First-principles data

Within r²SCAN, hafnium zirconium carbide (HfZrC) (space group C2/m) is found to have an energy of formation of -0.72 eV per atom.
theta-Al2O3 (space group C2/m) was studied in r²SCAN, where its volume equals 9.4 Å³ per atom. Measurements on it find a volume of 9.37 Å³/atom (diffraction).
Within r2SCAN+rVV10, tantalum niobium vanadium telluride (TaNb2VTe8) (space group C2/m) is found to have a density of 7.29 g/cm³, an energy above competing phases of 36 meV/atom, a cohesive energy of 4.39 eV/atom and a states at Fermi level of 0.24 per eV per atom.
the tetragonal MgF2(101)/tetragonal InPS4(100) interface was studied in r2SCAN+rVV10 with HSE06 band edges, where its valence offset (film less substrate) equals -2.93 eV and its conduction offset (film less substrate) equals 3.23 eV.
Within r2SCAN+rVV10 with HSE06 band edges, the cubic MgSe2(110)/cubic HfO2(110) interface is found to have a valence offset (film less substrate) of 2.09 eV and a conduction offset (film less substrate) of -0.680 eV.
Within r2SCAN+rVV10, Fm-3m Ag(100) on C2/m TaSb2(20-1) is found to have a work of separation of 1.57 J/m², a shortest distance across of 2.66 Å and a contact potential of -0.588 eV.
Within r2SCAN+rVV10, WS2 on MoSi2N4 is found to have a binding energy of 19.6 meV/Å², a spacing of 3.30 Å and an interface dipole of 0.121 eV.
Within r2SCAN+rVV10, cubic CaS(100) on top of tetragonal La2O2Te(102) is found to have a work of separation of 0.809 J/m², a shortest distance across of 2.32 Å and an interface dipole of 0.344 eV.
the cubic CsPbF3(100)/cubic CaO(100) interface was studied in r2SCAN+rVV10 with HSE06 band edges, where its valence offset (film less substrate) equals 1.15 eV and its conduction offset (film less substrate) equals -1.40 eV.
Within r2SCAN+rVV10, Im-3m Fe(100) on P42/mnm CoGa3(100) is found to have a work of separation of 3.74 J/m² and a shortest distance across of 2.41 Å.
Within r2SCAN+rVV10, BiOCl/BiITe bilayer is found to have a binding energy of 10.8 meV/Å², a spacing of 3.52 Å and an interface dipole of -0.0235 eV.
Within r2SCAN+rVV10 with HSE06 band edges, the hexagonal CaIn2P2(0001)/tetragonal BaS3(100) interface, lattice match 2 is found to have a valence offset (film less substrate) of 2.04 eV and a conduction offset (film less substrate) of 0.731 eV.
Within r2SCAN+rVV10, Fm-3m Co2MnAl(100) on P4/nmm ZrSiSe(001) is found to have a work of separation of 1.64 J/m², a shortest distance across of 2.28 Å and a contact potential of -0.509 eV.
Within r2SCAN+rVV10, I41/amd Sn(100) on F-43m ScPtSb(110) (remark: this method failed a lab check: work of separation) is found to have a work of separation of 1.28 J/m².
cubic TiIr3(110) on an orthorhombic Sb2S3(100) substrate, lattice match 2 was studied in r2SCAN+rVV10 with HSE06 band edges (remark: this method failed a lab check: a barrier's change between two metals on one substrate), where its electron barrier equals 1.37 eV and its hole barrier equals 0.412 eV.
PbBi2Te4/In2Se3-tet bilayer was studied in r2SCAN+rVV10, where its binding energy equals 12.6 meV/Å², its spacing equals 3.58 Å and its interface dipole equals -0.00539 eV.